Computed values

BaCa$_{2}$F$_{6}$ [C2/m], temperature: 300 K
functional: r2SCAN meta-GGA
lattice thermal conductivity: 1.7 W/(m K)
isotopically pure lattice thermal conductivity: 1.7 W/(m K)
lattice thermal conductivity in 100 nm grains: 1.4 W/(m K)
lattice thermal diffusivity: 0.87 mm²/s
isochoric heat capacity: 1.92 MJ/(m³ K)
heat capacity weighted anharmonic linewidth percent of frequency: 7.9

Sr$_{6}$TeSe$_{3}$S$_{2}$ [C2/m], temperature: 600 K
functional: r²SCAN+rVV10
lattice thermal conductivity: 2.5 W/(m K)
isotopically pure lattice thermal conductivity: 2.5 W/(m K)
lattice thermal conductivity in 100 nm grains: 1.8 W/(m K)
lattice thermal diffusivity: 1.8 mm²/s
isochoric heat capacity: 1.35 MJ/(m³ K)
heat capacity weighted anharmonic linewidth percent of frequency: 3.2

Gd2O3 [R-3c], at 600 K
functional: r2SCAN meta-GGA
lattice thermal conductivity: 4.7 W/(m K)
isotopically pure lattice thermal conductivity: 4.7 W/(m K)
lattice thermal conductivity in 100 nm grains: 3.2 W/(m K)
lattice thermal diffusivity: 1.8 mm²/s
isochoric heat capacity: 2.58 MJ/(m³ K)
heat capacity weighted anharmonic linewidth percent of frequency: 4.6

orthorhombic perovskite HoGaO$_{3}$, temperature: 300 K
functional: r2SCAN meta-GGA
lattice thermal conductivity: 7.0 W/(m K)
isotopically pure lattice thermal conductivity: 7.0 W/(m K)
lattice thermal conductivity in 100 nm grains: 4.5 W/(m K)
lattice thermal diffusivity: 2.3 mm²/s
isochoric heat capacity: 2.99 MJ/(m³ K)
heat capacity weighted anharmonic linewidth percent of frequency: 2.2

SrCu$_{2}$O$_{4}$ [I4$_{1}$/a], temperature: 300 K
functional: r2SCAN meta-GGA
lattice thermal conductivity: 14 W/(m K)
isotopically pure lattice thermal conductivity: 15 W/(m K)
lattice thermal conductivity in 100 nm grains: 8.2 W/(m K)
lattice thermal diffusivity: 5.5 mm²/s
isochoric heat capacity: 2.65 MJ/(m³ K)
heat capacity weighted anharmonic linewidth percent of frequency: 1.2

BaTb$_{2}$ZnO$_{5}$ [Pnma], temperature: 600 K
functional: r2SCAN meta-GGA
lattice thermal conductivity (a): 1.9 W/(m K)
lattice thermal conductivity (b): 2.4 W/(m K)
lattice thermal conductivity (c): 1.9 W/(m K)

Cu$_{3}$PSe$_{3}$S [Cm], temperature: 300 K
functional: r2SCAN meta-GGA
lattice thermal conductivity (a): 2.6 W/(m K)
lattice thermal conductivity (b): 2.9 W/(m K)
lattice thermal conductivity (c): 3.1 W/(m K)

double perovskite La$_{2}$MgHfO$_{6}$, temperature: 300 K
functional: r2SCAN meta-GGA
lattice thermal conductivity: 4.0 W/(m K)
isotopically pure lattice thermal conductivity: 4.0 W/(m K)
lattice thermal conductivity in 100 nm grains: 2.6 W/(m K)
lattice thermal diffusivity: 1.6 mm²/s
isochoric heat capacity: 2.56 MJ/(m³ K)
heat capacity weighted anharmonic linewidth percent of frequency: 2.7

MnSc$_{2}$S$_{4}$ [C2/m], temperature: 600 K
functional: r2SCAN meta-GGA
lattice thermal conductivity (a): 1.3 W/(m K)
lattice thermal conductivity (b): 2.3 W/(m K)
lattice thermal conductivity (c): 1.8 W/(m K)

K$_{2}$SrP$_{4}$O$_{12}$ [I$\bar{4}$], temperature: 300 K
functional: r2SCAN meta-GGA
lattice thermal conductivity (a): 1.0 W/(m K)
lattice thermal conductivity (b): 1.0 W/(m K)
lattice thermal conductivity (c): 0.81 W/(m K)

GeSi7O16 [P3121], at 300 K
functional: r2SCAN meta-GGA
lattice thermal conductivity: 3.6 W/(m K)
isotopically pure lattice thermal conductivity: 3.6 W/(m K)
lattice thermal conductivity in 100 nm grains: 2.9 W/(m K)
lattice thermal diffusivity: 1.8 mm²/s
isochoric heat capacity: 1.97 MJ/(m³ K)
heat capacity weighted anharmonic linewidth percent of frequency: 1.7

Ba2Cu2P2Te2O13 [C2/c], at 300 K
functional: r2SCAN meta-GGA
lattice thermal conductivity: 1.3 W/(m K)
isotopically pure lattice thermal conductivity: 1.3 W/(m K)
lattice thermal conductivity in 100 nm grains: 1.2 W/(m K)
lattice thermal diffusivity: 0.59 mm²/s
isochoric heat capacity: 2.17 MJ/(m³ K)
heat capacity weighted anharmonic linewidth percent of frequency: 3.7

copper gallium ditelluride [R3m], temperature: 300 K
functional: r²SCAN+rVV10
remark: metallic, and in good metals electrons carry most of the heat; the lattice part leaves out scattering by electrons, so may be too high
lattice thermal conductivity: 9.6 W/(m K)
isotopically pure lattice thermal conductivity: 9.8 W/(m K)
lattice thermal conductivity in 100 nm grains: 4.8 W/(m K)
lattice thermal diffusivity: 6.5 mm²/s
isochoric heat capacity: 1.47 MJ/(m³ K)
heat capacity weighted anharmonic linewidth percent of frequency: 1.6
measured: CuGaTe2 (I-42d): thermal conductivity 7.4 W/(m K) (300 K)

MnCrAsO$_{6}$ [P4$_{2}$nm], temperature: 600 K
functional: r²SCAN+U
lattice thermal conductivity (a): 15 W/(m K)
lattice thermal conductivity (b): 15 W/(m K)
lattice thermal conductivity (c): 20 W/(m K)

Ni3VO4(AsO4) [C2/m], at 600 K
functional: r²SCAN+U
lattice thermal conductivity: 6.1 W/(m K)
isotopically pure lattice thermal conductivity: 6.2 W/(m K)
lattice thermal conductivity in 100 nm grains: 4.3 W/(m K)
lattice thermal diffusivity: 1.7 mm²/s
isochoric heat capacity: 3.56 MJ/(m³ K)
heat capacity weighted anharmonic linewidth percent of frequency: 3.2

Mg3PtO2(BO3)2 [C2/m], at 600 K
functional: r2SCAN meta-GGA
lattice thermal conductivity: 11 W/(m K)
isotopically pure lattice thermal conductivity: 11 W/(m K)
lattice thermal conductivity in 100 nm grains: 7.9 W/(m K)
lattice thermal diffusivity: 2.9 mm²/s
isochoric heat capacity: 3.66 MJ/(m³ K)
heat capacity weighted anharmonic linewidth percent of frequency: 2.1

SrZnAsO [P$\bar{3}$m1], temperature: 300 K
functional: r2SCAN meta-GGA
lattice thermal conductivity (a): 9.5 W/(m K)
lattice thermal conductivity (b): 9.5 W/(m K)
lattice thermal conductivity (c): 6.0 W/(m K)

scheelite-type LuVO4 [I41/a], at 600 K
functional: r2SCAN meta-GGA
lattice thermal conductivity (a): 3.5 W/(m K)
lattice thermal conductivity (b): 3.5 W/(m K)
lattice thermal conductivity (c): 3.0 W/(m K)

nabimusaite (KCa$_{12}$Si$_{4}$O$_{18}$(SO$_{4}$)$_{2}$F), temperature: 300 K
functional: r2SCAN meta-GGA
lattice thermal conductivity: 1.8 W/(m K)
isotopically pure lattice thermal conductivity: 1.8 W/(m K)
lattice thermal conductivity in 100 nm grains: 1.6 W/(m K)
lattice thermal diffusivity: 0.81 mm²/s
isochoric heat capacity: 2.26 MJ/(m³ K)
heat capacity weighted anharmonic linewidth percent of frequency: 4.3

BaCaGa$_{4}$O$_{8}$ [Imm2], temperature: 600 K
functional: r2SCAN meta-GGA
lattice thermal conductivity (a): 1.6 W/(m K)
lattice thermal conductivity (b): 1.6 W/(m K)
lattice thermal conductivity (c): 1.6 W/(m K)

HfZr$_{2}$Ni$_{4}$Bi$_{2}$Sb$_{2}$ [I$\bar{4}$2m], temperature: 600 K
functional: r2SCAN meta-GGA
lattice thermal conductivity (a): 3.3 W/(m K)
lattice thermal conductivity (b): 3.3 W/(m K)
lattice thermal conductivity (c): 3.3 W/(m K)

Sr$_{2}$Mn$_{2}$O$_{5}$ [Pbam], temperature: 600 K
functional: r²SCAN+U
lattice thermal conductivity: 2.7 W/(m K)
isotopically pure lattice thermal conductivity: 2.7 W/(m K)
lattice thermal conductivity in 100 nm grains: 2.4 W/(m K)
lattice thermal diffusivity: 0.87 mm²/s
isochoric heat capacity: 3.10 MJ/(m³ K)
heat capacity weighted anharmonic linewidth percent of frequency: 4.9

AgAsO$_{2}$ [C2], temperature: 300 K
functional: r2SCAN meta-GGA
lattice thermal conductivity (a): 1.2 W/(m K)
lattice thermal conductivity (b): 1.3 W/(m K)
lattice thermal conductivity (c): 1.3 W/(m K)

TiTaO$_{4}$ [I4$_{1}$md], temperature: 600 K
functional: r²SCAN+U
lattice thermal conductivity: 4.7 W/(m K)
isotopically pure lattice thermal conductivity: 4.8 W/(m K)
lattice thermal conductivity in 100 nm grains: 3.6 W/(m K)
lattice thermal diffusivity: 1.4 mm²/s
isochoric heat capacity: 3.35 MJ/(m³ K)
heat capacity weighted anharmonic linewidth percent of frequency: 4.5